DFT results

Calculations on ordered Cd0.75Hg0.25S in No. 8 with DFT (PBEsol) yield an average volume per atom of 25 Å^3/atom.
With RPBE, we obtain for the lutetium gold germanide LuAuGe in No. 186 (at 8 GPa) an average volume per atom of 20 Å^3/atom. Experiment gives LuAuGe (P63mc) at ambient pressure a volume of 19.68 Å³/atom (diffraction).
Calculations on the Ru-Ir-Ag-Cu compound RuIrAgCu in No. 156 with DFT (PBE) yield an average volume per atom of 15 Å^3/atom.
Calculations on rock-salt BaTe in Fm-3m with MACE-MPA-0+D3(BJ) (machine-learned potential) yield an average volume per atom of 43 Å^3/atom. In experiments on it, the volume is 42.62 Å³/atom (diffraction).
Calculations on ordered AlSb0.75P0.25 in No. 215 with DFT (PBE) yield an average volume per atom of 28 Å^3/atom.
Calculations on cubic BAs in F-43m (+2.4% biaxial strain in the (111) plane) with DFT (r2SCAN) yield an average volume per atom of 14 Å^3/atom. Experimentally, unstrained BAs (F-43m) has a volume of 13.63 Å³/atom (diffraction).
Calculations on ZrSiO4 in I41/amd with PET-OMAD-S (machine-learned potential) yield an average volume per atom of 11 Å^3/atom. In experiments on ZrSiO4 (I41/amd), the volume is 10.95 Å³/atom (diffraction).
Calculations on rock-salt cadmium(II) oxide with PET-OMAD-S (machine-learned potential) yield an average volume per atom of 13 Å^3/atom. Experiment gives CdO (Fm-3m) a volume of 12.95 Å³/atom (diffraction).
With rigid-ion Morse (force field), we obtain for ordered Mg0.5Zn0.5O in No. 187 (under uniaxial strain of -2% in the [1-100] direction) an average volume per atom of 11 Å^3/atom.
With DFT (PBEsol), we obtain for the thallium vanadium selenide Tl3VSe4 in No. 217 an average volume per atom of 28 Å^3/atom.
Calculations on B1 scandium monosulfide ((111) in-plane biaxial strain of +3%) with DFT (PBEsol) yield an average volume per atom of 18 Å^3/atom. As measured, unstrained ScS (Fm-3m) has a volume of 17.23 Å³/atom (diffraction).
Calculations on wurtzite indium(III) nitride (under uniaxial strain of -0.5% in the [0001] direction) with PBE+D4 yield an average volume per atom of 16 Å^3/atom. As measured, unstrained InN (P63mc) has a volume of 15.39 Å³/atom (diffraction).